DFT results

PW91 run on Cd2MgS3 (P3m1) finished: volume = 25 Å³ per atom
DFT-LDA run on NiPdSn2 (P-3m1) finished: density of states within about 0.2 eV of the Fermi level = 0.495 states/eV per atom, mean Fermi velocity = 7.380 10⁵ m/s
DFT-LDA run on hcp Sr (P63/mmc) finished: density of states within about 0.2 eV of the Fermi level = 1.360 states/eV per atom, mean Fermi velocity = 2.393 10⁵ m/s
DFT (PBEsol) run on AgTi2 (I4/mmm), cell parameters taken from Ti2Cd finished: density of states within about 0.2 eV of the Fermi level = 1.002 states/eV per atom, mean Fermi velocity = 2.785 10⁵ m/s
PET-MAD-S 1.6 (machine-learned potential) run on CNbRuTa (P-6m2) finished: shear modulus (Hill average) = 79.41 GPa, Young's modulus (Hill average) = 214.7 GPa, elastic constant C11 = 387.6 GPa, elastic constant C12 = 122.2 GPa, elastic constant C13 = 183.0 GPa, elastic constant C33 = 450.2 GPa
DFT (PBE) run on gallium antimonide, (110)-plane biaxial strain: -0.75% finished: volume = 30 Å³ per atom
DFT (PBEsol) run on Hf2TaC3 (P-3m1) finished: elastic constant C33 = 534.4 GPa, elastic constant C44 = 232.2 GPa, Drude plasma energy (mean over directions) = 5.203 eV, Drude plasma energy (in the basal plane) = 5.191 eV, Drude plasma energy (along c) = 5.226 eV, resistivity times mean free path, ρλ (mean over directions) = 13.30 10⁻¹⁶ Ω m²
r2SCAN meta-GGA run on N4VW3 (P-6m2) finished: lowest optical phonon at the zone centre (negative if imaginary) = 81.19 cm⁻¹
SevenNet-0 (machine-learned potential) run on B2NP (I-42d) finished: formation energy = -0.3 eV per atom
DFT (PBEsol) run on AlC2W (P-6m2) finished: bulk modulus = 248 GPa
LAK run on HgY (Pm-3m) finished: density of states within about 0.2 eV of the Fermi level = 0.715 states/eV per atom, mean Fermi velocity = 5.358 10⁵ m/s
DFT (PBEsol) run on indium(III) nitride finished: lattice constant a = 3.531 Å, lattice constant c = 5.703 Å, density = 6.947 g/cm³, mean distance to the nearest neighbour = 2.152 Å, shortest distance from N to its first shell of neighbours = 2.152 Å, longest distance from N to its first shell of neighbours = 2.161 Å; vs experiment: a = 3.548, c = 5.703 Å, density = 6.88 g/cm³
PET-OMAD-S (machine-learned potential) run on Pb2NH (R-3m) finished: bulk modulus = 53 GPa
PET-OMAD-S (machine-learned potential) run on ordered In0.5Ga0.5P (P3m1) (remark: without LO-TO splitting) finished: highest zone-center phonon = 346 cm⁻¹; vs experiment: In0.5Ga0.5P (alloy, F-43m): highest zone-centre phonon = 372 cm⁻¹ (infrared transmission)
DFT (PBEsol) run on N3VZr2 (P-3m1) (remark: doubtful; without LO-TO splitting) finished: highest zone-center phonon = 564 cm⁻¹
SCAN run on CsCl-type BePd finished: volume = 11 Å³ per atom; vs experiment: volume = 11.13 Å³/atom (diffraction)
DFT (PBE) run on CaMgO2 (P4/mmm) finished: volume = 12 Å³ per atom
GFN1-xTB (tight binding) run on zinc-blende aluminium phosphide (F-43m) finished: volume = 21 Å³ per atom
PET-MAD-S 1.6 (machine-learned potential) run on ordered Ta0.5Nb0.5Mo (Fm-3m) finished: shear modulus (Hill average) = 73.48 GPa, Young's modulus (Hill average) = 191.2 GPa, elastic constant C11 = 275.1 GPa, elastic constant C12 = 102.8 GPa, elastic constant C44 = 66.08 GPa, Poisson's ratio (Hill average) = 0.301
PET-OMat-S (machine-learned potential) run on C2HfVW (R3m) finished: elastic constant C44 = 118.8 GPa, Poisson's ratio (Hill average) = 0.264, longitudinal speed of sound in a polycrystal = 5.804 km/s, transverse speed of sound in a polycrystal = 3.287 km/s, elastic Debye temperature = 473.9 K
PBE0@PBE run on alpha-GeTe (R3m), +1.5% biaxial strain in the (0001) plane finished: calculated band gap = 1.4 eV; vs experiment: unstrained GeTe (R3m): optical gap = 0.8 eV (crystalline, approximate absorption edge, probably Burstein-shifted above the true gap)
DFT (PBEsol) run on rock-salt barium sulphide, (001)-plane biaxial strain: +2% finished: volume = 33 Å³ per atom; vs experiment: unstrained BaS (Fm-3m): volume = 32.58 Å³/atom (diffraction)
DFT (PBEsol) run on Nb2Ta (Fd-3m), cell parameters taken from TaV2 (remark: without LO-TO splitting) finished: highest zone-center phonon = 488 cm⁻¹
DFT-LDA run on ordered Al0.75Ga0.25Sb (P-43m) finished: energy of mixing from GaSb and AlSb in the F-43m structure = 2.643 meV/atom
DFT (PBEsol) run on Al2PtTi (P3m1) finished: density = 7.949 g/cm³, mean distance to the nearest neighbour = 2.679 Å, lattice constant a = 2.874 Å, lattice constant c = 8.670 Å, mean distance from the Pt site to its 12 nearest neighbours = 2.772 Å
PET-MAD-S 1.6 (machine-learned potential) run on loellingite iron diarsenide, [100] axis strained uniaxially by -1.5% finished: mean lattice thermal conductivity at 300 K = 39.46 W/(m K), mean lattice thermal conductivity at 300 K with a single isotope of each element = 39.79 W/(m K)
DFT (PBEsol) run on nickel monoaluminide (P-6m2) (remark: without LO-TO splitting) finished: highest zone-center phonon = 370 cm⁻¹
GW (G0W0 from PBE) run on GePtZr (F-43m) finished: calculated band gap = 1.5 eV
PBE0@PBE run on 2H-LiNbS2 finished: calculated band gap = 1.7 eV
PET-OMAD-S (machine-learned potential) run on CaCd2Sb2 (P-3m1) (remark: without LO-TO splitting) finished: highest zone-center phonon = 166 cm⁻¹
DFT (PBEsol) run on BeZnSeTe (R3m), -2% biaxial strain in the (0001) plane finished: shear modulus (Hill average) = 35.30 GPa, Young's modulus (Hill average) = 90.89 GPa, elastic constant C11 = 126.7 GPa, elastic constant C12 = 47.85 GPa, elastic constant C13 = 38.51 GPa
PET-OMAD-S (machine-learned potential) run on GaN2Y (P3m1) finished: shear modulus (Hill average) = 35.72 GPa, Young's modulus (Hill average) = 98.20 GPa, elastic constant C11 = 183.8 GPa, elastic constant C12 = 101.3 GPa, elastic constant C13 = 106.6 GPa, elastic constant C33 = 179.8 GPa